{"formula": "Ti11SnN11", "sg": "P4/mmm", "xc": "r2SCAN", "B_0 [GPa]": 204}
{"formula": "Zn2SiO4", "sg": "P4122", "xc": "r2SCAN", "B_0 [GPa]": 205}
{"formula": "LaCrCoSi2", "sg": "P4/nmm, No. 129", "xc": "PBEsol", "B_0 [GPa]": 121}
{"formula": "CoPd5Bi4Se4", "sg": "C2", "xc": "r2SCAN", "B_0 [GPa]": 58}
{"formula": "KTi2F7", "sg": "I4/mmm, No. 139", "xc": "r2SCAN", "B_0 [GPa]": 53}
{"formula": "ScTiN2", "sg": "R-3m, No. 166", "xc": "r2SCAN", "B_0 [GPa]": 254}
{"formula": "SrAgScTe3", "sg": "Cmcm, No. 63", "xc": "r2SCAN+rVV10", "B_0 [GPa]": 45}
{"formula": "Ni2Fe3Te3", "sg": "Cmcm", "xc": "r2SCAN", "B_0 [GPa]": 77}
{"formula": "ScAlO3", "sg": "R-3, No. 148", "xc": "r2SCAN", "B_0 [GPa]": 217, "experiment": "ScAlO3 (Pnma): bulk modulus 218 GPa (isothermal equation of state from diffraction to 5.2 GPa)"}
{"formula": "BaCdSbCl", "sg": "P4/nmm, No. 129", "xc": "r2SCAN", "B_0 [GPa]": 34}
{"formula": "Co2Pd5GaS2", "sg": "I4/mmm, No. 139", "xc": "r2SCAN", "B_0 [GPa]": 147}
{"formula": "La5As4H", "sg": "I4/m", "xc": "r2SCAN", "B_0 [GPa]": 61}